With PBEsol, we obtain for ordered Ge₁.₅Si₁.₅N₄ (C2, #5) (-1.5% (001) biaxial strain) a cell parameter a of 9.225 Å, a b lattice parameter of 6.538 Å, a lattice parameter c of 6.554 Å, a density of 4.816 g/cm³, a ⟨dNN⟩ of 1.752 Å and a shortest Si–neighbor distance in the first coordination shell of 1.723 Å.
With PBEsol, we obtain for MnNiB₂P₂ (Pm, #6) a theoretical band gap of 0.0 eV.
With PBE, we obtain for anatase TiO2 (I41/amd) (+2% uniaxial strain along [001]) a softest optical mode frequency at q = 0 (negative if unstable) of 129.4 cm⁻¹.
With r2SCAN, we obtain for ZrGeSi₂O₈ (C2/m, #12) (+0.8% (001) biaxial strain) a cell volume per atom of 9 Å³/atom.
With PBE, we obtain for RuCoNi2Si8 (P2/m) (+1.2% biaxial strain in the (001) plane) a cell parameter a of 6.833 Å, a b lattice parameter of 3.874 Å, a lattice parameter c of 6.720 Å, a density of 5.013 g/cm³, a ⟨dNN⟩ of 2.349 Å and a shortest Ni–neighbor distance in the first coordination shell of 2.362 Å.
Calculations on Mo₂N (R3̄m, #166) with PBEsol yield a density of 9.726 g/cm³, a ⟨dNN⟩ of 2.126 Å, a cell parameter a of 2.872 Å, a lattice parameter c of 14.77 Å and a mean Mo-site bond distance (CN = 3) of 2.126 Å. Measurements on Mo2N (fcc, Fm-3m) find a density of 9.46 g/cm³.
With PBE, we obtain for ordered Ge₀.₇₅Si₀.₂₅ (R3̄m, #166) a cell parameter a of 4.014 Å, a lattice parameter c of 39.29 Å, a density of 4.469 g/cm³, a ⟨dNN⟩ of 2.436 Å, a shortest Ge–neighbor distance in the first coordination shell of 2.447 Å and a first-shell Ge bond distance (max.) of 2.492 Å.
Calculations on Sn₂Si (Imma, #74) (+1% [010] uniaxial strain, lateral dimensions fixed) with r2SCAN yield a density of states within about 0.2 eV of the Fermi energy of 0.057 states/eV per atom, an E(ε) − E(0) of 0.977 meV atom⁻¹ and a uniaxial stress (tension positive) of 1.055 GPa.
With LDA, we obtain for cubic SrSnO3 (Pm-3m) a bulk modulus of 174 GPa.
Calculations on ordered SnS₀.₅Se₀.₅ (Pmn2₁, #31) (under an applied pressure of 2 GPa) with r²SCANh yield a theoretical band gap of 1.2 eV.
Calculations on double perovskite Ba₂FeMoO₆ with SCAN yield a density of states within about 0.2 eV of the Fermi energy of 0.175 states/eV per atom, a spin polarization ratio near the Fermi energy of -100 % and a largest local magnetic moment (spin contribution) of 3.861 μB. Experimentally, Ba2FeMoO6 (Fm-3m) has an ordered moment of 4.1 μB (for Fe, give or take 0.1, at 10 K, by neutron diffraction, on a powder).
With Stillinger-Weber (force field), we obtain for Hg₃Zn₃S₅Se (P3m1, #156) (-2% (0001) biaxial strain) an E(ε) − E(0) of 7.042 meV atom⁻¹ and a mean in-plane stress σ∥ (positive = tensile) of -2.403 GPa.
Calculations on hexagonal MnNiGe (P63/mmc) (+3% uniaxial strain along [1-100]) with PBEsol yield a density of states within about 0.2 eV of the Fermi energy of 0.731 states/eV per atom, a spin polarization ratio near the Fermi energy of -20.55 % and a largest local magnetic moment (spin contribution) of 2.902 μB.
With SCAN, we obtain for MgZn₂O₃ (P3m1, #156) (-1% (0001) biaxial strain) a theoretical direct band gap of 1.702 eV. When MgZn2O3 (alloy, P63mc) is measured, the band gap is 3.99 eV (film, optical transmission).
Calculations on Na₃CuI₄ (R3̄m, #166) (under an applied pressure of 1 GPa) with PBE yield a ΔV/V0 of -4.298 %.
With PET-OMat-S (machine-learned potential), we obtain for Fe₂InO₄ (R3̄m, #166) (under biaxial strain of +3% in the (0001) plane, other dimensions fixed) an E(ε) − E(0) of 22.68 meV atom⁻¹ and a mean in-plane stress σ∥ (positive = tensile) of 9.063 GPa.
Calculations on Ni2PBr (P3m1) (on the lattice of Ni2PCl) with PBEsol yield a density of states within about 0.2 eV of the Fermi energy of 0.869 states/eV per atom, a ⟨vF⟩ of 2.146 10⁵ m/s, a spin polarization ratio near the Fermi energy of -18.48 % and a largest local magnetic moment (spin contribution) of 0.353 μB.
With r2SCAN, we obtain for Co₃Ni₄Cu₃ (P3m1, #156) (+2% (0001) biaxial strain) a cell parameter a of 2.525 Å, a lattice parameter c of 20.18 Å, a density of 8.979 g/cm³, a ⟨dNN⟩ of 2.468 Å, a shortest Ni–neighbor distance in the first coordination shell of 2.447 Å and a first-shell Ni bond distance (max.) of 2.526 Å.
With PBEsol, we obtain for CoO (P6₃/mmc, #194) a density of states within about 0.2 eV of the Fermi energy of 1.177 states/eV per atom, a ⟨vF⟩ of 1.549 10⁵ m/s and a largest local magnetic moment (spin contribution) of 2.311 μB. Experimentally, CoO (rock salt, Fm-3m) has an ordered moment of 3.8 μB (for Co).
With HSE06+D3(BJ)-ATM, we obtain for Ba₃In₂O₅Cl₂ (I4/mmm, #139) a theoretical band gap of 3.1 eV.
Calculations on ordered Ga₀.₄Al₀.₆ (Immm, #71) with r2SCAN (remark: doubtful: it includes the strain energy of another functional's geometry) yield a formation energy from the elements of 0.1 eV atom⁻¹.
Calculations on Pb₂ZrTiO₆ (I4/m, #87) with LDA yield a directionally averaged hole effective mass (harmonic mean) of 0.649 m₀.
With rev-vdW-DF2, we obtain for ZrSi₄CGe₄ (R3m, #160) a density of states within about 0.2 eV of the Fermi energy of 0.468 states/eV per atom.
With SevenNet-0+D3(BJ) (machine-learned potential), we obtain for Cu₂S (Pn3̄m, #224) a C11 of 61.36 GPa, a C12 of 73.29 GPa and a C44 of -13.35 GPa.
With SevenNet-l3i5 (machine-learned potential), we obtain for ordered Cd₀.₅Zn₀.₅Te (P3m1, #156) (ε_[11̄00] = +1.6%, uniaxial) an E(ε) − E(0) of 0.975 meV atom⁻¹ and a uniaxial stress (tension positive) of 0.597 GPa.
Calculations on a two-dimensional crystal of MoS₃ (uniaxial strain εxx = +1.5%, x ∥ shortest lattice vector) with PBE yield a 2D uniaxial stress σ (positive in tension) of 0.550 N/m.
With PBEsol, we obtain for FeGeSi (Fmmm) (+3% biaxial strain in the (001) plane) a first-shell Ge bond distance (max.) of 3.105 Å and a strain perpendicular to the (001) plane of -1.646 %.
With PBEsol, we obtain for Mo (Im3̄m, #229) a density of states within about 0.2 eV of the Fermi energy of 0.626 states/eV per atom, a ⟨vF⟩ of 7.793 10⁵ m/s, a Drude ħω_p (rms average over x, y and z) of 8.573 eV and a (ρλ)_avg over directions of 6.054 10⁻¹⁶ Ω m². As measured, it has a plasma energy of 5.78 eV (from infrared Drude fit, optical). As measured, Mo (Im-3m) has a product of resistivity and mean free path of 7.7 10⁻¹⁶ Ω m² (film, 295 K, by Fuchs' model, Fuchs-Sondheimer fit of resistivity against thickness).
Calculations on Sn2GeSeTe2 (P3m1) (-0.5% biaxial strain in the (0001) plane) with LDA yield an E(ε) − E(0) of 0.374 meV atom⁻¹ and a mean in-plane stress σ∥ (positive = tensile) of -0.429 GPa.
With SevenNet-l3i5 (machine-learned potential), we obtain for rutile NbO2 (P42/mnm) a cell volume per atom of 12 Å³/atom. Experiment gives NbO2 (I41/a) a volume of 11.69 Å³/atom (diffraction).
Calculations on B-Ta₂O₅ (C2/c, #15) with mBJ yield an electron effective mass m* of 2.41 m₀.
With PBE, we obtain for ordered Sn₁.₅Ge₀.₅C (P3m1, #156) a formation energy from the elements of 0.7 eV atom⁻¹.